Calculated properties

- Ca4BiTe2Br in I4/mmm: PBEsol (remark: doubtful) static dielectric constant 15
- BeMg2Zn2Te5 in R3m, +2.4% uniaxial strain along [1-100], other dimensions held: PBEsol static dielectric constant 10
- 10H-SiC in P3m1, +1% uniaxial strain along [0001]: r²SCAN static dielectric constant 10 [experiment: unstrained SiC (6H, P63mc): static permittivity = 10.2 (low frequency)]
- chalcopyrite AgGaS2, -0.75% uniaxial strain along [001]: r²SCAN static dielectric constant 9 [experiment: unstrained AgGaS2 (I-42d): static permittivity = 8.41 (average over crystal directions)]